Computed values

LAK run on N2 Nb1 Ta1 (space group No. 10), at 3 gigapascals finished: cell volume per atom = 11.2 Å^3/atom
PBEsol run on TiPt3Si3Ge (space group Pm), +2% uniaxial strain along [010], other dimensions held finished: theoretical energy band gap = 0.00 eV
PBEsol run on Fe2 Ni1 Pt2 (space group No. 107) finished: E_f = -0.05 eV per atom
TPSS run on RuPt (space group P-6m2), at 8 GPa finished: near-Fermi-level density of states (DOS, window half-width ≈ 0.2 eV) = 1.295 states/eV per atom, mean magnitude of the group velocity on the Fermi surface = 3.796 10⁵ m/s
PBE+D3(BJ) run on PtSn2Nb2S10 (space group Cm), +3% shear strain between [001] and [010] finished: distance from sulfur to the closest atom in its first coordination shell = 2.308 angstrom
PBEsol run on B2 Fe1 Ni1 (space group No. 26), +1.5% [001]/[010] shear strain finished: theoretical energy band gap = 0.00 eV
Stillinger-Weber (force field) run on CdZnSSe (space group Pmm2) finished: polycrystalline shear modulus in the Voigt-Reuss-Hill approximation = 36.44 GPa, Hill-averaged Young's modulus = 92.92 GPa, Poisson's ratio (Hill) = 0.275, longitudinal sound speed in the polycrystalline material = 4.822 km/s, S-wave velocity of the polycrystalline material = 2.687 km/s, Debye temperature ΘD from the average sound velocity = 309.9 K
PBEsol run on PdAu4 (space group C2/m), +1.5% biaxial strain in the (010) plane finished: longest Pd–neighbour distance in the first coordination sphere = 2.913 angstrom, relative change in the (010) interplanar spacing = -2.336 %
PET-OMat-S (machine-learned potential) run on Cd1 Se1 Sn2 Te2 (space group No. 156) finished: C11 = 48.71 GPa, C12 = 29.65 GPa, C13 = 15.82 GPa, C33 = 28.72 GPa, C44 = 1.44 GPa
PET-OMat-S+D3(BJ) (machine-learned potential) run on InGaS2 (space group P3m1) finished: lowest zone-center optical phonon frequency (negative if imaginary) = 18.48 cm⁻¹
HSE06 run on Se1 Te1 Ti1, nanosheet finished: theoretical minimum direct energy gap = 1.337 eV
r²SCAN run on Cu2 Ge1 V1 (space group No. 123) finished: cell volume per atom = 12.7 Å^3/atom
PBE run on L12 Pt3Sn, (110)-plane biaxial strain: -2.25% finished: cell volume per atom = 16.7 Å^3/atom [lab value: unstrained Pt3Sn (Pm-3m): volume = 16.00 Å³/atom (diffraction)]
PBEsol run on Cd1 O6 Zn5 (space group No. 8), [001] axis strained uniaxially by +1.6% finished: lattice parameter a = 12.02 angstrom, lattice constant b = 3.266 angstrom, unit cell dimension c = 7.954 angstrom, density = 5.904 g/cc, mean nearest-neighbour distance = 1.989 angstrom, distance from oxygen to the closest atom in its first coordination shell = 1.948 angstrom
r²SCAN run on Au1 Sc1 Si1 (space group No. 187), (0001)-plane biaxial strain: -1% (remark: doubtful: the average over energy may be far from the value at the Fermi level itself, and can even change the other way) finished: near-Fermi-level density of states (DOS, window half-width ≈ 0.2 eV) = 0.238 states/eV per atom
PBEsol run on Bi1 O4 S4 Sb1 Ta2, nanosheet (remark: doubtful) finished: valence band maximum below the vacuum level = 6.15 eV
PBEsol run on C1 Ge2 Sn3 (space group No. 44) finished: cell volume per atom = 23.5 Å^3/atom
PBE run on CdZn2Al2O6 (space group R3m) (remark: doubtful: it includes the strain energy of another functional's geometry) finished: E_f = -1.99 eV per atom
HSE06 run on molybdenum trisulfide, nanosheet, uniaxial Δa/a0 = -0.75%, with a the shortest lattice vector (remark: doubtful: the cells may differ in a second way, such as a distortion that only some of them made, so their differences needn't come from the stated change) finished: valence band maximum below the vacuum level = 7.17 eV
RPBE run on Ga3 In2 N6 Sc1 (space group No. 156), using the In2Ga3AlN6 cell parameters finished: harmonic mean of the directional hole effective masses = 0.593 m_0
PBEsol run on L12 PdCu3 (space group No. 221), (001)-plane biaxial strain: -3% finished: cell volume per atom = 11.9 Å^3/atom [lab value: unstrained PdCu3 (Pm-3m): volume = 12.56 Å³/atom (diffraction)]
LDA run on B2 nickel monoaluminide (space group No. 221), at 2.5 gigapascals finished: cell volume per atom = 11.2 Å^3/atom [lab value: NiAl (Pm-3m) at ambient pressure: volume = 11.96 Å³/atom (diffraction)]
vdW-DF-cx run on Al2 N5 Sc3 (space group No. 166), (0001)-plane biaxial strain: -1.2% finished: theoretical minimum direct energy gap = 1.406 eV
PBEsol run on Ge2 Si3 Sn3 (space group No. 160), at 0.5 gigapascals finished: cell volume per atom = 25.7 Å^3/atom
LDA+SOC run on CsCl-type CuZr, (111)-plane biaxial strain: -2% (remark: doubtful: the average over energy may be far from the value at the Fermi level itself, and can even change the other way) finished: near-Fermi-level density of states (DOS, window half-width ≈ 0.2 eV) = 1.332 states/eV per atom
PBEsol run on L11 PtCu (space group No. 166), at 12 gigapascals finished: cell volume per atom = 12.8 Å^3/atom
PW91 run on CoNiSn2 (space group Pnnm) finished: theoretical energy band gap = 0.00 eV
PBE run on Ge1 Si4 (space group No. 160), (0001)-plane biaxial strain: -1.5% finished: harmonic mean of the directional hole effective masses = 0.198 m_0
PBEsol run on Al1 In1 O3 (space group No. 161), (0001)-plane biaxial strain: -2% finished: lattice parameter a = 5.047 angstrom, unit cell dimension c = 13.54 angstrom, density = 6.329 g/cc, mean nearest-neighbour distance = 1.915 angstrom, distance from indium to the closest atom in its first coordination shell = 2.083 angstrom, longest In–neighbour distance in the first coordination sphere = 2.267 angstrom
PBEsol+D3(BJ) run on Cs2Zn2Cl3Br3 (space group P-6m2), +2.4% biaxial strain in the (10-10) plane finished: theoretical minimum direct energy gap = 3.559 eV
HSEsol run on hafnium disulfide, nanosheet finished: valence band maximum below the vacuum level = 7.02 eV
PBEsol run on tetragonal BTO (space group No. 99), (100)-plane biaxial strain: -3% finished: lowest zone-center optical phonon frequency (negative if imaginary) = -236.2 cm⁻¹